When Bi2Ba5OSe [P4/mmm] is calculated with SevenNet-0+D3(BJ) (machine-learned potential) (remark: without LO-TO splitting), the highest zone-center phonon frequency is 253 cm⁻¹.

We ran HSE03 on MgCdNi4Ga2 [Cmmm] and found that its density of states within about 0.2 eV of the Fermi level is 0.446 states/eV per atom.

We ran PET-OMat-S (machine-learned potential) on Ta12SnRh3 [Fm-3] (remark: without LO-TO splitting) and found that its highest zone-center phonon frequency is 244 cm⁻¹.

We ran MACE-MPA-0 (machine-learned potential) on In3Se2S [Immm] and found that its formation energy is -0.42 eV per atom.

We ran TASK on CuSiAsS [R3m] and found that its mean electron effective mass is 0.27 electron masses.

We ran SCAN+rVV10 on IrTaBaO6 [P312] and found that its volume is 15.3 Å³ per atom.

We ran r2SCAN+rVV10 on stannous selenide [P4/nmm] and found that its volume is 27.9 Å³ per atom. As measured, SnSe (Fm-3m) has a volume of 27.27 Å³/atom (diffraction).

When WGeO4 [P4/mmm] is calculated with r²SCAN, the density of states within about 0.2 eV of the Fermi level is 0.547 states/eV per atom.

We ran r²SCAN on Al2PtTi6 [P-62m] and found that its density is 5.887 g/cm³, its mean distance to the nearest neighbour is 2.681 Å, its lattice constant a is 7.513 Å, its lattice constant c is 3.094 Å and its mean distance from the Ti site to its first shell of neighbours is 2.931 Å.

When Mn2KS2 [I4/mmm] is calculated with PBEsol+DMFT, the largest lasting moment of a d shell in the paramagnet is 3.320 μB and the largest instantaneous moment of a d shell is 3.525 μB.

We ran r²SCAN on Ni5Cr [P4/mmm] and found that its density of states within about 0.2 eV of the Fermi level is 1.167 states/eV per atom, its spin polarisation near the Fermi level is -40.10 % and its largest spin moment on one atom is 0.797 μB.

We ran PBEsol on RuPd3 [Pm-3m] and found that its lowest optical phonon at the zone centre (negative if imaginary) is 162.9 cm⁻¹.